Simulation summary

| Formula | Space group | measured | Method | Result |
|---|---|---|---|---|
| AgBiP2Se6 | R-3, rhombohedral | a = 6.644, c = 39.636 Å (powder X-ray diffraction) | revPBE+D3 | lattice constant a 6.601 Å; lattice constant c 37.893 Å |
| chalcanthite (CuSO4·5H2O) | - | a = 5.968, b = 6.096, c = 10.637 Å (single crystal, 100 K, single-crystal X-ray diffraction, on the paper's own axes) | PBEsol | lattice constant a 5.899 Å; lattice constant b 5.960 Å; lattice constant c 10.944 Å; cell angle α 77.89 degrees; cell angle β 82.21 degrees; cell angle γ 73.64 degrees |